Computed values

CrTiO3 (Cmmm, orthorhombic)
functional: r2SCAN+U
largest atomic magnetic moment: 3.19 μB
magnetisation μ_0M: 0.00 T
energy gain of the FM state over the most stable alternative spin configuration: -174 meV per magnetic atom

WF3 (tungsten trifluoride) (R-3c, rhombohedral)
functional: r2SCAN+U+rVV10
largest atomic magnetic moment: 1.50 μB
magnetisation μ_0M: 0.00 T
energy gain of the FM state over the most stable alternative spin configuration: -8 meV per magnetic atom

Mn3Fe2IrPt4 (P4/mmm, tetragonal)
functional: GGA-PBE
largest atomic magnetic moment: 3.65 μB
magnetisation μ_0M: 0.00 T
absolute spin polarisation at the Fermi level: 0.0 %
energy gain of the FM state over the most stable alternative spin configuration: -275 meV per magnetic atom

Mn2NF (I-42d, tetragonal)
functional: r2SCAN+U
largest atomic magnetic moment: 3.82 μB
magnetisation μ_0M: 0.00 T
energy gain of the FM state over the most stable alternative spin configuration: -236.3 meV per magnetic atom

Fe2O3 (Pnma)
functional: r2SCAN+U
largest atomic magnetic moment: 3.91 μB
magnetisation μ_0M: 0.00 T
energy gain of the FM state over the most stable alternative spin configuration: -254.3 meV per magnetic atom
experimental value: Fe2O3 (R-3c): ordered moment = 4.6 μB (for Fe); Fe2O3 (γ, cubic spinel structure, Fd-3m): saturation magnetisation = 0.503 T (powder)

RbMnAs (P4/nmm, tetragonal)
functional: HSE06 hybrid DFT
largest atomic magnetic moment: 4.36 μB
magnetisation μ_0M: 0.00 T
experimental value: ordered moment = 4.05 μB (powder, for Mn, 10.6 K, neutron diffraction)

Ac2VTcO6 (R-3, rhombohedral)
functional: r2SCAN meta-GGA
largest atomic magnetic moment: 1.79 μB
magnetisation μ_0M: 0.00 T
energy gain of the FM state over the most stable alternative spin configuration: -268 meV per magnetic atom

Cs2NiO3 (Immm, orthorhombic)
functional: r2SCAN meta-GGA
remark: the magnetic order is undecided
largest atomic magnetic moment: 1.08 μB
magnetisation μ_0M: 0.23 T
absolute spin polarisation at the Fermi level: 79 %
energy gain of the FM state over the most stable alternative spin configuration: 0.0 meV per magnetic atom

LiFeO2 (C2/c)
functional: r2SCAN+U
largest atomic magnetic moment: 3.90 μB
magnetisation μ_0M: 0.00 T
energy gain of the FM state over the most stable alternative spin configuration: -114.2 meV per magnetic atom
experimental value: LiFeO2 (tetragonal, I41/amd): ordered moment = 4.5 μB (for Fe, 77 K)

Mn2Ag15O3 (Cm, monoclinic)
functional: r2SCAN meta-GGA
largest atomic magnetic moment: 3.43 μB
magnetisation μ_0M: 0.00 T
absolute spin polarisation at the Fermi level: 0.0 %
energy gain of the FM state over the most stable alternative spin configuration: -82 meV per magnetic atom

LiHfSe2 (P63/mmc, hexagonal)
functional: r2SCAN meta-GGA
largest atomic magnetic moment: 0.36 μB
magnetisation μ_0M: 0.13 T
absolute spin polarisation at the Fermi level: 37 %
energy gain of the FM state over the most stable alternative spin configuration: 1 meV per magnetic atom

Gd4C2SeF2 (R-3m, rhombohedral)
functional: r2SCAN meta-GGA
largest atomic magnetic moment: 6.95 μB
magnetisation μ_0M: 0.00 T
energy gain of the FM state over the most stable alternative spin configuration: -2 meV per magnetic atom